DFT results

LDA predicts that RhCu2Al [P4/mmm] has an electronic DOS in a window of about ±0.2 eV centered on the Fermi energy of 0.237 states/eV per atom and a mean carrier speed at the Fermi energy of 6.573 10⁵ m/s.
HISS gives TiMoCu6 [P4/mmm] an electronic DOS in a window of about ±0.2 eV centered on the Fermi energy of 0.317 states/eV per atom.
optB86b-vdW gives epsilon-Fe3N an electronic DOS in a window of about ±0.2 eV centered on the Fermi energy of 0.866 states/eV per atom, a near-E_F spin polarization of -37.41 % and a largest atomic spin magnetic moment of 1.980 μB. When Fe3N (P6322) is measured, the ordered moment is 2 μB (powder, for Fe, SQUID magnetometry).
mBEEF predicts that Al3NiRu2 [P4/mmm] has an electronic DOS in a window of about ±0.2 eV centered on the Fermi energy of 0.486 states/eV per atom.
SOGGA gives RuPdP [F-43m] an electronic DOS in a window of about ±0.2 eV centered on the Fermi energy of 0.379 states/eV per atom, a mean carrier speed at the Fermi energy of 7.410 10⁵ m/s, a VRH shear modulus G of 97.34 GPa, a Hill-averaged Young's modulus of 258.0 GPa, a single-crystal elastic constant C11 of 483.9 GPa and a single-crystal elastic constant C12 of 127.0 GPa.
PBEsol predicts that CoFeTa4 [I422] (+3% shear deformation between [110] and [001]) has an electronic DOS in a window of about ±0.2 eV centered on the Fermi energy of 1.000 states/eV per atom, a strain energy of 2.810 meV atom⁻¹ and a shear stress component of 2.004 GPa.
SCAN gives SnCuAgTi [F-43m] (lattice fixed to that of TiRhCuSn) (remark: doubtful) an electronic DOS in a window of about ±0.2 eV centered on the Fermi energy of 0.582 states/eV per atom, a mean carrier speed at the Fermi energy of 3.397 10⁵ m/s and a largest atomic spin magnetic moment of 0.000 μB.
PBEsol predicts that InZnTi4P2 [P-6m2] has an electronic DOS in a window of about ±0.2 eV centered on the Fermi energy of 0.717 states/eV per atom, a VRH shear modulus G of 54.94 GPa, a Hill-averaged Young's modulus of 140.9 GPa, a single-crystal elastic constant C11 of 163.2 GPa, a single-crystal elastic constant C12 of 77.43 GPa and a single-crystal elastic constant C13 of 80.12 GPa.
WC gives La3In2 [Immm] (-2.4% biaxial strain in the (010) plane) an electronic DOS in a window of about ±0.2 eV centered on the Fermi energy of 0.930 states/eV per atom.
HSE06 gives TiW2SiC4 [P3m1] ((0001)-plane biaxial strain: +2%) an electronic DOS in a window of about ±0.2 eV centered on the Fermi energy of 0.358 states/eV per atom, a strain energy of 10.57 meV atom⁻¹ and an average in-plane stress (tensile positive) of 6.727 GPa.
WC predicts that ZnPt2Ni [P4/mmm] has an electronic DOS in a window of about ±0.2 eV centered on the Fermi energy of 1.040 states/eV per atom, a mean carrier speed at the Fermi energy of 3.369 10⁵ m/s and a largest atomic spin magnetic moment of 0.000 μB.
HSEsol predicts that AlTi2ZrB [P4/mmm] has an electronic DOS in a window of about ±0.2 eV centered on the Fermi energy of 0.435 states/eV per atom, a VRH shear modulus G of 109.5 GPa, a Hill-averaged Young's modulus of 261.5 GPa, a single-crystal elastic constant C11 of 333.5 GPa, a single-crystal elastic constant C12 of 54.92 GPa and a single-crystal elastic constant C13 of 38.84 GPa.
r2SCAN predicts that ordered Al2As0.5Sb0.5Bi [P2/m] has an electronic DOS in a window of about ±0.2 eV centered on the Fermi energy of 0.425 states/eV per atom.
LDA predicts that ordered Lu2CS0.5Se0.5 [P-6m2] (lattice fixed to that of Sc4C2SSe) (remark: doubtful: the average over energy may be far from the value at the Fermi level itself, and can even change the other way) has an electronic DOS in a window of about ±0.2 eV centered on the Fermi energy of 0.123 states/eV per atom.
r²SCAN+SOC gives VTiHfN3 [P3m1] ((0001)-plane biaxial strain: -1.6%) an electronic DOS in a window of about ±0.2 eV centered on the Fermi energy of 0.474 states/eV per atom, a strain energy of 7.305 meV atom⁻¹ and an average in-plane stress (tensile positive) of -7.738 GPa.
rSCAN gives Zr2Ta3Ir [R-3m] an electronic DOS in a window of about ±0.2 eV centered on the Fermi energy of 0.395 states/eV per atom.
r²SCAN+SOC gives MoHf2 [I4/mmm] an electronic DOS in a window of about ±0.2 eV centered on the Fermi energy of 1.291 states/eV per atom.
r²SCAN-L predicts that Al2GaZnMg [I4mm] has an electronic DOS in a window of about ±0.2 eV centered on the Fermi energy of 0.226 states/eV per atom.
LDA gives Ag5Hf [P4/mmm] an electronic DOS in a window of about ±0.2 eV centered on the Fermi energy of 0.521 states/eV per atom.
r²SCAN+D3(BJ)-ATM predicts that fcc Cu ([001] axis strained uniaxially by -2%) has an electronic DOS in a window of about ±0.2 eV centered on the Fermi energy of 0.283 states/eV per atom, a mean carrier speed at the Fermi energy of 11.45 10⁵ m/s, a ħω_p (directional average) of 9.330 eV, a free-carrier plasma energy in the ab plane of 9.341 eV, a bare c-axis plasma frequency ω_p,c of 9.307 eV and a product of resistivity and electron mean free path, averaged over directions of 6.505 10⁻¹⁶ Ω m². Measurements on unstrained Cu (Fm-3m) find a plasma energy of 8.9 eV and a plasma energy of 9 eV (approximate, Drude plasma energy).
vdW-DF-C09 gives Ta4Pt3 [P6/mmm] an electronic DOS in a window of about ±0.2 eV centered on the Fermi energy of 0.570 states/eV per atom.
rVV10 gives MnS2 [R-3m] ((0001)-plane biaxial strain: +2.4%) an electronic DOS in a window of about ±0.2 eV centered on the Fermi energy of 0.233 states/eV per atom, a mean carrier speed at the Fermi energy of 1.936 10⁵ m/s, a near-E_F spin polarization of -56.72 %, a largest atomic spin magnetic moment of 2.916 μB, a strain energy of 7.820 meV atom⁻¹ and an average in-plane stress (tensile positive) of 2.735 GPa. In the lab, unstrained MnS2 (Pa-3) shows an ordered moment of 5 μB (for Mn, 4.2 K).
PBEsol predicts that ordered Sn0.375Si0.125Ge0.5 [Pmm2] has an electronic DOS in a window of about ±0.2 eV centered on the Fermi energy of 0.087 states/eV per atom.
BEEF-vdW predicts that CoNiSn4 [P4/mmm] has an electronic DOS in a window of about ±0.2 eV centered on the Fermi energy of 0.507 states/eV per atom.